ZrV₂Ga₄ [I4/mmm]; GGA-PBEsol; volume 15.0 Å³/atom
Pd₂Cu₅ [C2/m]; PET-OMat-S (machine-learned potential); volume 12.9 Å³/atom
TaCu₂Al [P4mm]; r²SCAN; volume 13.8 Å³/atom
LiFeSi₂O₆ pyroxene [C2/c]; SevenNet-0 (machine-learned potential) (remark: not the ground state); volume 10.8 Å³/atom; vs experimental value: volume = 10.40 Å³/atom (diffraction)
wurtzstannite CZTS; r²SCAN; volume 19.8 Å³/atom; vs experimental value: Cu2ZnSnS4 (I-4): volume = 20.02 Å³/atom (293 K, diffraction)
CaLa5Au6 [Immm]; GGA-PBEsol; volume 25.3 Å³/atom
rubidium hexabromotellurate [I4/m]; HSE; volume 37.1 Å³/atom
Sb8Se5STe6 [Cm]; rev-vdW-DF2; volume 29.5 Å³/atom
GaB₄P₄Sb [I-4]; PET-OMAD-S (machine-learned potential); volume 14.1 Å³/atom
Ta₂V [P4/mmm]; HISS; volume 16.5 Å³/atom
La₃Rh₂PtSn₃ [P-62m]; GGA-PBEsol; volume 22.5 Å³/atom
Hf3Zr3O2 [P1]; GGA-PBEsol; volume 17.0 Å³/atom
CaLa₂Au₆ [P6/mmm]; r²SCAN; volume 23.9 Å³/atom
Ti3Ni3PtBi4 [Cm]; SevenNet-0+D3(BJ) (machine-learned potential); volume 20.0 Å³/atom
MgLaZnIn [F-43m]; MACE-MPA-0 (machine-learned potential); volume 24.4 Å³/atom
AuSb₂S₂ [P2₁/m]; r2SCAN+rVV10; volume 23.7 Å³/atom
V₅Pd [C2/m]; MEAM (force field) (remark: doubtful: it relaxed to a cell whose proportions differ from the given one's by over 8%); volume 14.1 Å³/atom
GaSF [P3m1]; r2SCAN+D3(BJ); volume 19.1 Å³/atom
Cs₄Ca₂Cl₄IBr₃ [Amm2]; GGA-PBEsol; volume 37.2 Å³/atom
Mg₃TiCo₃Rh [I2₁2₁2₁]; GGA-PBEsol; volume 13.3 Å³/atom
TaNb₂Mo₉ [Immm]; GGA-PBEsol; volume 15.8 Å³/atom
Hf₂TiS₄Se₂ [Cm]; HSE06+D3; volume 22.6 Å³/atom
BaSrFe₄Se₈ [P4/m]; SevenNet-0 (machine-learned potential) (remark: not the ground state); volume 24.0 Å³/atom
Ta₄Nb₄Pb [Imm2]; HSE; volume 18.7 Å³/atom